Calculated properties

crystal; symmetry; case; functional; volume [Å^3/atom]; lab value
alpha-SnS; -; -1.2% biaxial strain in the (010) plane; PET-OMat-S (machine-learned potential); 25.2; unstrained SnS (Pnma): volume 24.31 Å³/atom (diffraction)
cubic Cu-Ga compound Cu3Ga; Pm-3m, No. 221; -; mBEEF; 12.2; -
orthorhombic Zr-Zn compound ZrZn5; Cmmm, No. 65; -; PET-MAD-S 1.6 (machine-learned potential); 15.7; -
monoclinic B5N2PAs2; Cm, No. 8; -; HISS+SOC; 9.7; -